DFT results

When the cobalt vanadium selenide CoVSe4 (Cmmm) (P = 7.5 GPa) is calculated with BLYP, the V/N is 19.7 Å3/atom.

When the bismuth lead tantalum oxide BiPb2TaO6 (Amm2) is calculated with SevenNet-l3i5 (machine-learned potential), the V/N is 18.0 Å3/atom.

We ran PBEsol on the scandium thallium sulfide ScTlS2 (P6_3/mmc) ((10-10) biaxial strain, ε = -2%) and found that its V/N is 21.6 Å3/atom.

When Cu3AsSe4 (I-42m) ((100) biaxial strain, ε = +0.75%) is calculated with PET-OMAD-S (machine-learned potential), the V/N is 21.0 Å3/atom.

When beta-KBiS2 is calculated with LDA, the V/N is 25.7 Å3/atom. Measurements on KBiS2 (R-3m) find a volume of 27.18 Å³/atom (293 K, diffraction).

We ran RPBE on rock-salt LiBr (Fm-3m) (at 15 GPa) and found that its V/N is 15.9 Å3/atom. When LiBr (Fm-3m) at ambient pressure is measured, the volume is 20.81 Å³/atom (diffraction).

When stishovite (SiO2) (P42/mnm) is calculated with SevenNet-l3i5 (machine-learned potential), the V/N is 8.0 Å3/atom. In the lab, it shows a volume of 7.77 Å³/atom (diffraction).

When D019 Ti3Ga (P6_3/mmc) (+0.75% strain applied along the [11-20] axis) is calculated with PET-MAD-S 1.6+D3(BJ) (machine-learned potential), the V/N is 15.9 Å3/atom. In experiments on unstrained Ti3Ga (P63/mmc), the volume is 16.54 Å³/atom (diffraction).

When RbCd2AsTe (I-4m2) is calculated with PBE, the V/N is 38.6 Å3/atom.

When the titanium oxide TiO2 (Pca2_1) (P = 6 GPa) is calculated with Buckingham (force field), the V/N is 9.8 Å3/atom. In experiments on TiO2 (P42/mnm) at ambient pressure, the volume is 10.39 Å³/atom (300 K, diffraction).

When the calcium niobium tin oxide Ca2NbSnO6 (I4/m) is calculated with r2SCAN, the V/N is 12.7 Å3/atom.

When InGaPAs (Pm) is calculated with PBEsol, the V/N is 24.0 Å3/atom.

When the platinum nickel sulfide PtNiS2 (Pmmm) ((001) biaxial strain, ε = -3%) is calculated with PBE, the V/N is 16.9 Å3/atom.

We ran r2SCAN on TiIrSi2 (P21/m) (-1% biaxial strain in the (001) plane) and found that its V/N is 14.1 Å3/atom.

We ran PBE on Be15V6Cu8 (Fm-3m) and found that its V/N is 10.1 Å3/atom.

We ran MACE-MPA-0 (machine-learned potential) on HfNb2MoN4 (P2/m) and found that its V/N is 11.0 Å3/atom.